When MnO (R-3m) (-1.5% biaxial strain parallel to (0001)) is calculated with PBEsol (remark: doubtful), the calculated band gap is 1.0 eV. In experiments on unstrained MnO (Fm-3m), the band gap is 3.7 eV.

We ran PBE0 on Hg4S2SeTe (P3m1) (P3m1 ordering, 40% unlike pairs) and found that its calculated band gap is 0.2 eV.

When cubic double perovskite Sr2CaWO6 is calculated with HSE06@PBE, the calculated band gap is 4.7 eV. Experimentally, Sr2CaWO6 (double perovskite, P21/c) has a band gap of 3.51 eV (powder, optical gap quoted from earlier work).

When SrCaTi2O6 (I-42m) (+1.6% biaxial strain parallel to (001)) is calculated with PBE0, the calculated band gap is 4.3 eV.

We ran SCAN on SrAgNiAs2 (I-4m2) ((001)-plane biaxial strain: +2%, cell clamped out of plane) and found that its calculated band gap is 0.0 eV.

We ran rSCAN on Co2Si (P63/mmc) and found that its calculated band gap is 0.0 eV. Experimentally, Co2Si (Pnma) has a band gap of 0 eV (metallic, no gap).

When K2PbBr6 (P4/mnc) is calculated with HSE06@PBE, the calculated band gap is 1.5 eV.

When AgCuO (Cmme) (under 2.5 GPa pressure) is calculated with GW (G0W0 from PBE) (remark: doubtful: the gap is so narrow that the bands may be crossed or inverted), the calculated band gap is 0.1 eV.

When PbSiCl6 (C2) is calculated with PBEsol, the calculated band gap is 3.4 eV.

When NaNbO3 (R3m) (+1.6% biaxial strain in the (0001) plane) is calculated with PBEsol, the calculated band gap is 2.3 eV. Measurements on unstrained NaNbO3 (orthorhombic perovskite, Pbcm) find a band gap of 3.45 eV.

We ran GLLB-SC on orthorhombic ZnGeN2 (Pna2_1) and found that its calculated band gap is 2.8 eV. As measured, ZnGeN2 (Pna21) has a band gap of 3.2 eV (powder, diffuse reflectance at room temperature).

We ran LDA on GaAlO3 (Cm) (strained +1.2% in shear between [001] and [010]) and found that its calculated band gap is 2.7 eV. Measurements on GaAlO3 (alloy, R-3c) find a band gap of 6.45 eV (film, XPS energy-loss onset).